| Crystal | Space group | Case | Theory | Remark | Result | experiment |
|---|---|---|---|---|---|---|
| hafnium zirconium tin selenide HfZrSn$_{2}$Se$_{8}$ | - | nanosheet | PBEsol | - | ionization potential 5.8 eV | - |
| SnSi$_{3}$O$_{8}$ | Pmmm, #47 | - | BLYP | - | hole mass (harmonic mean over directions) 1.428 m_e | - |
| strontium calcium titanium oxide SrCaTi$_{2}$O$_{6}$ | I-42m, #121 | - | LDA | doubtful | hole mass (harmonic mean over directions) 1.806 m_e | - |
| Pb2ZrTiO6 | P4/mmm | at 1.5 GPa | PBE | doubtful | electron effective mass 0.75 m_e | - |
| GePbCSn | P-4m2, #115 | biaxially strained by -2.4% in the (001) plane | PBE | - | strain normal to the (001) plane 2.879 % | - |
| CaPCl | I4mm, #107 | - | PET-OMat-S (machine-learned potential) | - | volume 30 Å³/atom | - |
| B2NP | P-6m2 | - | LDA | - | volume 13 Å³/atom | - |
| magnesium zinc oxide Mg$_{3}$ZnO$_{4}$ | P4/mmm, #123 | ε_[001] = -1.2%, uniaxial | PBE | - | lattice constant a 3.033 Å; lattice constant c 8.435 Å; density 4.329 g/cm³; mean distance to the nearest neighbour 2.101 Å; shortest distance from O to its first shell of neighbours 2.083 Å; longest distance from O to its first shell of neighbours 2.145 Å | - |
| tungsten niobium vanadium silicide WNbVSi$_{6}$ | P2, #3 | - | r2SCAN | doubtful: the k-mesh, or the interpolation on it, may be too coarse | density of states within about 0.2 eV of the Fermi level 0.345 states/eV per atom | - |
| titanium selenide TiSe$_{2}$ | - | nanosheet | PBEsol | - | formation energy -1.1 eV/atom | - |
| strontium calcium tin oxide SrCaSn$_{2}$O$_{6}$ | I-42m, #121 | - | PBE | doubtful | hole mass (harmonic mean over directions) 1.541 m_e | - |
| trigonal BaSi2 | P-3m1 | - | r2SCAN | without LO-TO splitting | highest zone-center phonon 403 cm-1 | BaSi2 (orthorhombic, Pnma): highest zone-centre phonon = 486 cm⁻¹ (film, Raman microscopy) |
| ScTaSbP | P6$_{3}$mc, #186 | - | RPBE | - | density of states within about 0.4 eV of the Fermi level 0.276 states/eV per atom | - |
| Ti$_{3}$W$_{2}$Al$_{11}$ intermetallic | P4mm, #99 | ε_[110] = -0.8%, uniaxial | PET-OMat-S (machine-learned potential) | - | energy relative to the unstrained cell 0.723 meV/atom; uniaxial stress, positive in tension -1.876 GPa | - |
| FePd | Pm-3m | - | SCAN | not the ground state; doubtful: it includes the strain energy of another functional's geometry | energy relative to the P63/mmc structure -18.44 meV/atom | - |
| KSn2AsBr2 | P-6m2 | - | PBEsol | - | formation energy -0.8 eV/atom | - |
| Hg$_{3}$S$_{2}$Se | C2, #5 | - | GW (G₀W₀@PBE) | - | theoretical band gap 1.6 eV | - |
| Ir4ZrGa3 | Im-3m | - | PBEsol | - | volume 15 Å³/atom | - |
| hafnium zirconium tin sulfide HfZrSn$_{2}$S$_{8}$ | Pm, #6 | ε$_{biax}$ = +2% in the (001) plane, all other strains zero | PBE+D3(BJ) | - | electron effective mass 0.78 m_e | - |
| PbSiCSn | P3m1, #156 | - | optB86b-vdW | - | density of states within about 0.4 eV of the Fermi level 0.353 states/eV per atom | - |
| ReSSe | P6$_{3}$mc, #186 | under an applied pressure of 1 GPa | PBE+D3(BJ) | - | lattice constant a 3.114 Å; lattice constant c 12.47 Å; density 9.425 g/cm³; mean distance to the nearest neighbour 2.433 Å; shortest distance from Se to its first shell of neighbours 2.573 Å; longest distance from Se to its first shell of neighbours 2.573 Å | - |
| α-Ga2O3 | R-3c | -3% biaxial strain in the (0001) plane | GFN1-xTB (tight binding) | - | energy relative to the unstrained cell 18.30 meV/atom; mean in-plane stress, positive in tension -9.770 GPa | - |
| L10 MnPd | P4/mmm | - | PBEsol | not the ground state | magnetic moment 2.2 μB/atom | - |
| rhombohedral GeSe | - | - | PBEsol | - | theoretical band gap 0.4 eV | GeSe (Pnma): band gap = 1.08 eV (indirect) |
| scandium copper oxide ScCuO$_{2}$ | P3m1, #156 | - | SevenNet-l3i5 (machine-learned potential) | - | volume 12 Å³/atom | ScCuO2 (P63/mmc): volume = 12.74 Å³/atom (290 K, diffraction) |
| W2MnB2 | P4/mbm | - | MACE-MPA-0 (machine-learned potential) | - | formation energy -0.4 eV/atom | - |
| Zn5S4Se | I-4m2 | -2.4% biaxial strain in the (001) plane | Stillinger-Weber (force field) | - | volume 20 Å³/atom | - |
| Mo$_{2}$S$_{3}$Te | P3m1, #156 | ε$_{biax}$ = -4.5% in the (0001) plane, all other strains zero | HSE06@PBE | - | theoretical smallest direct gap 1.506 eV | - |
| Ni2CuAl3 | Pm | - | PBEsol | - | shortest distance from Cu to its first shell of neighbours 2.489 Å; longest distance from Cu to its first shell of neighbours 2.788 Å | - |
| cerium lead indium oxide CePbIn$_{2}$O$_{6}$ | R32, #155 | - | SevenNet-0 (machine-learned potential) | - | formation energy -1.9 eV/atom | - |
| TiO$_{2}$-II | Pbcn, #60 | ε_[001] = +1.6%, uniaxial | HSE06 | - | theoretical band gap 4.0 eV | TiO2 (Pbcn): optical gap = 3.18 eV (nanostructure, roughly, taken as an indirect gap, at an unstated temperature, by EELS and diffuse reflectance, on a nanocrystalline powder) |
| sodium lead vanadium fluoride NaPbV$_{2}$F$_{9}$ | C2/c, #15 | - | r2SCAN | - | largest spin moment on one atom 1.890 μB | - |